Calculated properties

Calculations on intermetallic Ba$_{2}$ZnAl$_{2}$ (No. 12) with optB88-vdW yield a DOS within ~0.4 eV of E$_{F}$ of 0.730 states/eV per atom. Measurements on bulk Ni3In (P63/mmc) find a band gap of 0 eV (a metal, no gap). Calculations on the (311) surface of Ni3In (Pm-3m) (4.4 Å film) with HSE06 yield a calculated bandgap of 0.00 eV.